Simulation summary

crystal	space group	system	measured	method	remark	result
Ba4CuAu2	C2/m	-	-	HISS	-	electronic density of states near the Fermi level (within about 0.4 eV) 0.642 states/eV per atom
Pt2RhSn4	R-3m, rhombohedral	(10-11) surface, d_slab = 10.9 Å	-	mBEEF	-	work function Φ 4.5 eV
stannite copper cadmium germanium selenide	-	-	band gap = 1.2 eV (α, stannite type)	r2SCAN+rVV10	-	computed widest band gap in the vicinity of the Fermi level 0.209 eV; computed E_LUMO − E_HOMO 0.168 eV
Fe6ScSn6	P6/mmm, hexagonal	Bi(Sn) (site 3 of 3), 1/18 substitution	-	SevenNet-l3i5 (machine-learned potential)	-	energy of substitution 0.8 eV
ordered Ta0.25Nb0.75O2	Immm, orthorhombic	(001) surface, d_slab = 3.5 Å	-	HSE06	-	computed energy band gap 0.0 eV
Lu2O5Zr	Cmcm, orthorhombic	(001) surface, d_slab = 16.1 Å	-	HISS+SOC	-	computed energy band gap 5.1 eV
Cr5CsS8	C2/m, monoclinic	Cl(S) (site 1 of 4), 12.5% Cl-doped	-	PBEsol	not the ground state; doubtful: the moment doesn't fit the electron count, so bands are partly filled on this k-mesh	total magnetization of the cell 15.02 μB; largest local magnetic moment (spin contribution) 2.913 μB
AlNb2C	Cm	-	AlNb2C (P63/mmc): shear modulus = 117 GPa (polycrystal, ultrasonic speeds of sound), Young's modulus = 286 GPa (polycrystal, ultrasonic speeds of sound), Poisson's ratio = 0.21 (polycrystal, ultrasonic speeds of sound), longitudinal speed of sound = 7.12 km/s (by ultrasonic pulse echo, on a polycrystal), transverse speed of sound = 4.306 km/s (polycrystal, ultrasonic speeds of sound), Debye temperature = 577 K (polycrystal, from elastic constants, ultrasonic speeds of sound)	PET-OMAD-S (machine-learned potential)	-	Hill shear modulus 103.8 GPa; E_VRH 256.8 GPa; νH 0.236; aggregate compressional wave velocity VP 6.800 km/s; transverse elastic wave velocity in the polycrystal 3.995 km/s; Debye temperature from elastic wave velocities 542.6 K
GaPtSi	P4/nmm, tetragonal	Vac(Si)^0, supercell of 24 atoms	-	PBEsol	-	electronic density of states near the Fermi level (within about 0.4 eV) 0.395 states/eV per atom
Mg3Pb4Se7	C2/m	(110) surface, 8.0 Å film	-	HSE12	doubtful: it includes the strain energy of another functional's geometry	surface formation energy 0.3 J/m^2
Ga4PtY	P21/m, monoclinic	Y(Ga)^0 (5-fold site), supercell of 24 atoms	-	HSE06	-	electronic density of states near the Fermi level (within about 0.4 eV) 0.254 states/eV per atom
PtTi2	I4/mmm, tetragonal	-	-	MS-PBEl	-	electronic density of states near the Fermi level (within about 0.2 eV) 0.554 states/eV per atom; average vF 5.149 10⁵ m/s
Se8Sn3Zr	P2/m, monoclinic	Al(Sn) (site 1 of 2), 1/9 substitution	-	HSE06+D3(BJ)	-	electronic density of states near the Fermi level (within about 0.4 eV) 0.340 states/eV per atom
O7Sc3V	C2221, orthorhombic	Zr(V), 1/4 substitution	-	PBEsol	-	energy of substitution -0.2 eV
Ca3PtZn8	R-3m, rhombohedral	Ag(Zn) (6-fold site), 1/32 substitution	-	HISS	-	electronic density of states near the Fermi level (within about 0.4 eV) 0.348 states/eV per atom
CrN2Ni	I-42d, tetragonal	(110) surface, d_slab = 6.1 Å	-	r2SCAN	doubtful	work function Φ 5.4 eV
BaPd2Zn2	Fmmm	-	-	r2SCAN	-	electronic density of states near the Fermi level (within about 0.4 eV) 0.353 states/eV per atom; νH 0.353; aggregate compressional wave velocity VP 3.411 km/s; transverse elastic wave velocity in the polycrystal 1.624 km/s; Debye temperature from elastic wave velocities 197.4 K
KLiCu2Cl4	I222	(010) surface, 11.0 Å film	-	HISS	-	conduction band minimum below the vacuum level 2.5 eV
YPt2Al	P63/mmc	-	-	r2SCAN	-	electronic density of states near the Fermi level (within about 0.2 eV) 0.496 states/eV per atom
Ir2Si2Y	Cmme, orthorhombic	Ta(Y), 1/6 substitution	-	PET-MAD-S 1.6 (machine-learned potential)	-	energy of substitution 3.0 eV
Sn2AgAu3In2Bi2	P3m1	-	-	r2SCAN	doubtful: the cell and its end members may not have kept one structure	E_mix (ref. SnAu2InBi and SnAg2InBi, both P3m1) -0.364 meV/atom
S6SnTaTi	Cm, monoclinic	Vac(S)^0 (next to 2 Sn and 1 Ti), supercell of 27 atoms	-	optB88-vdW	-	electronic density of states near the Fermi level (within about 0.4 eV) 0.283 states/eV per atom
2H-copper gallium oxide	-	Ti(Ga), 1/8 substitution	-	SevenNet-0 (machine-learned potential)	-	energy of substitution -2.9 eV
N4V3W3	P4mm, tetragonal	(110) surface, d_slab = 4.1 Å	-	r2SCAN+SOC	doubtful: it includes the strain energy of another functional's geometry	surface formation energy 1.6 J/m^2
Ni2Si3V	P-4m2, tetragonal	Bi(Si) (site 1 of 3), 8.33% Bi-doped	-	HSE06	-	electronic density of states near the Fermi level (within about 0.4 eV) 0.299 states/eV per atom; spin polarisation near the Fermi level 26.80 %
Br5Na2Tl3	-	film with its surfaces parallel to the (100) planes, ~13 Å thick, indexed on the ordered crystal's axes, outermost Tl replaced by Ag	-	HSE12+SOC	-	computed smallest valence-to-conduction band gap at the same k-point 3.799 eV
FeIn15Se16	P3m1, trigonal	-	-	PBEsol+SOC	doubtful: the moment doesn't fit the electron count, so bands are partly filled on this k-mesh	largest local magnetic moment (spin contribution) 3.323 μB; maximum magnitude of the site-projected orbital moment 0.111 μB
barium pyrovanadate (Ba2V2O7)	C2/m, monoclinic	(110) surface, d_slab = 18.5 Å	-	LDA	doubtful: it includes the strain energy of another functional's geometry	surface formation energy 0.5 J/m^2
CoIrRu	I4mm, tetragonal	Co(Ru)^0, supercell of 27 atoms	-	PBEsol	-	electronic density of states near the Fermi level (within about 0.4 eV) 1.270 states/eV per atom; spin polarisation near the Fermi level -4.74 %; largest local magnetic moment (spin contribution) 1.078 μB
Pb3SnTe4	C2/m, monoclinic	-	-	PBEsol	-	mean atomic volume 33 Å³ per atom
PdRh2Ru	P4/mmm, tetragonal	(110) surface, d_slab = 3.8 Å	-	HSE06	-	computed energy band gap 0.0 eV
CsNa2P	Pmmn, orthorhombic	-	-	r2SCAN	-	a 4.971 Å; length of lattice vector b 6.982 Å; c-axis length 7.366 Å